## cubic BiBr3Sr3 in No. 221
HISS results
V/N: 39 A^3/atom

## WRu3 in Cmmm, on the lattice of WMo3
PET-MAD-S 1.6 (machine-learned potential) results
remark: without LO-TO splitting
highest Γ-point phonon frequency: 150 cm-1

## trigonal InLiTe2 in No. 164
r2SCAN results
formation energy per atom: -0.7 eV atom⁻¹

## Ba2AuCu in R3m, -1.2% uniaxial strain along [1-100]
HSE06 results
average DOS within approximately ±0.2 eV of the Fermi level: 0.506 states/eV per atom
Fermi-surface average of vF: 3.840 10⁵ m/s
E_strained − E_unstrained: 0.673 meV/atom
axial stress under uniaxial loading (tensile positive): -0.416 GPa

## trigonal STeTi in No. 164, biaxially strained by -1.5% in the (0001) plane
HSEsol results
average DOS within approximately ±0.2 eV of the Fermi level: 0.337 states/eV per atom

## LiNi2P2 in I4/mmm, +3% biaxial strain in the (001) plane
PBEsol results
V/N: 13 A^3/atom
experimental value: unstrained LiNi2P2 (I4/mmm): volume = 13.04 Å³/atom (diffraction)

## tetragonal As3Cs2K2Mg4Sb in No. 107, under biaxial strain of +1.5% in the (001) plane, other dimensions fixed
HSE06 results
lowest Γ-point phonon frequency excluding acoustic modes (imaginary reported as negative): 48.52 cm-1

## YAu2Si2 in I4/mmm, +2.25% shear strain between [110] and [001]
HSE06 results
lowest Γ-point phonon frequency excluding acoustic modes (imaginary reported as negative): 49.63 cm-1

## orthorhombic AsCu2In4SbTe4 in No. 21
PET-MAD-S 1.6 (machine-learned potential) results
VRH shear modulus G: 19.94 GPa
Hill Young's modulus EH: 52.55 GPa
ν_VRH: 0.318
polycrystalline longitudinal sound velocity: 3.576 km s⁻¹
polycrystalline transverse sound velocity: 1.849 km s⁻¹
Debye temperature from elastic constants: 196.8 K

## BaCa2ZnO4 in Cmmm
r2SCAN+D4 results
average high-frequency dielectric constant: 4.101
n_avg (long-wavelength limit, mean over directions): 2.025

## InGaSSe2 in Cc
r2SCAN+D3(BJ)-ATM results
remark: doubtful: it includes the strain energy of another functional's geometry
formation energy per atom: -0.7 eV atom⁻¹

## monoclinic Be2Se3Zn in No. 9, biaxially strained by +2.4% in the (001) plane
r2SCAN results
a: 6.673 angstrom
unit-cell parameter b: 11.59 angstrom
lattice parameter c: 6.459 angstrom
D_calc: 4.524 g/cm³
average nearest-neighbor distance ⟨dNN⟩: 2.285 angstrom
smallest first-neighbour distance of beryllium: 2.252 angstrom

## triclinic GaPS3Se in No. 1
PBEsol results
theoretical bandgap energy: 1.8 eV

## monoclinic AlGeO8Sc3 in No. 8
optPBE-vdW results
remark: doubtful
hole effective mass (harmonic mean over directions): 2.077 m_e

## HfZrZnIn in P4mm
LDA results
V/N: 19 A^3/atom

## tetragonal Ba4Se3Te in No. 139, uniaxially strained by +0.5% along [110]
PET-MAD-S 1.6+D3(BJ) (machine-learned potential) results
V/N: 38 A^3/atom